PET-MAD-S 1.6 (machine-learned potential) run on CsPd2F5 [No. 15], neutral F monovacancy (site 1 of 2), relative to the pure elements, supercell of 32 atoms finished: formation energy = 2.10 eV
rVV10 run on Al2Se5 [C2/m], neutral Se vacancy (3-fold site), 42-atom cell, Se-rich (remark: doubtful: the cell's symmetry or starting geometry may have kept it from a lower structure) finished: formation energy = 3.14 eV
optPBE-vdW run on NiB [Pnma] finished: formation energy = -0.19 eV/atom [observed: NiB (Cmcm): formation enthalpy = -46 kJ/mol (quoted from thermochemical reference data)]
r²SCAN run on SrMg2AuGa [I4mm], (100) surface, 6.6 Å film finished: surface energy = 0.88 J/m2
HSE06 run on RePtFe2 [C2/m] (remark: not the ground state; doubtful: it includes the strain energy of another functional's geometry) finished: energy of mixing from ReFe and PtFe in the Pmma structure = 68.69 meV/atom
HSE06 run on RuIrO4 [No. 65] finished: density of states within about 0.4 eV of the Fermi level = 0.285 states/eV per atom
HISS run on cubic perovskite BaMoO3 [Pm-3m] finished: density of states within about 0.4 eV of the Fermi level = 0.301 states/eV per atom
SOGGA run on GaGeSb [No. 166], neutral Ga antisite on the Sb site, supercell size: 24 atoms finished: density of states within about 0.4 eV of the Fermi level = 0.226 states/eV per atom
r²SCAN run on MnCu3Al4(110) [No. 123], 10.3 Å thick finished: computed band gap = 0.00 eV
PBEsol run on Ag3GeS4 [No. 31], neutral Ge monovacancy, relative to the pure elements, supercell of 32 atoms finished: formation energy = 1.80 eV
HISS run on Ta3Nb2TiC6 [No. 2], B-on-C substitution (next to 2 Nb, 3 Ta and 1 Ti), site fraction 1/12 finished: density of states within about 0.4 eV of the Fermi level = 0.259 states/eV per atom
PBEsol run on HfZrSiGeO8 [No. 119] (remark: doubtful) finished: electron effective mass = 0.75 m_e
r²SCAN run on MgNiAu6 [No. 123], Cu-on-Ni substitution, site fraction 1/4 finished: density of states within about 0.4 eV of the Fermi level = 0.410 states/eV per atom
MGGAC run on BaPbFeNbO6 [No. 216] finished: computed band gap = 1.36 eV
r²SCAN run on MgY2S4 [No. 36], neutral Mg monovacancy, relative to the pure elements, supercell of 28 atoms (remark: doubtful: it includes the strain energy of another functional's geometry) finished: formation energy = 6.03 eV
r²SCAN run on BaAgSeF(100) [No. 129], 6.5 Å thick finished: surface energy = 0.66 J/m2
MACE-MPA-0+D3(BJ) (machine-learned potential) run on BeHgS2(110) [No. 122], 7.7 Å thick finished: surface energy = 0.61 J/m2
r²SCAN run on CoSe2(001) [No. 12], 8.0 Å thick finished: surface energy = 0.82 J/m2
r²SCAN run on Ta5In [C2/m], Mo substituting for Ta (site 1 of 3), 1 in 20 finished: density of states within about 0.4 eV of the Fermi level = 0.795 states/eV per atom
PBEsol+DMFT run on Fe4Pt3Pd2 [No. 12] finished: computed band gap = 0.00 eV
HISS run on triclinic CuWO4 [P-1], (110) surface, 6.9 Å film (remark: not the ground state; doubtful: this k-mesh is coarse for a metal) finished: ionization potential = 8.63 eV
PBEsol run on CaMg2CdTe3Se [No. 71] finished: elastic Debye temperature = 258.6 K
LDA run on Pd3S8 [R-3] finished: density of states within about 0.4 eV of the Fermi level = 0.479 states/eV per atom
SevenNet-0 (machine-learned potential) run on ScTaO4 [No. 88] (remark: doubtful: the cell is unstable against strain in DFT) finished: elastic constant C11 = 28.93 GPa, elastic constant C12 = 411.0 GPa, elastic constant C13 = 58.34 GPa, elastic constant C33 = 182.7 GPa, elastic constant C44 = -6.29 GPa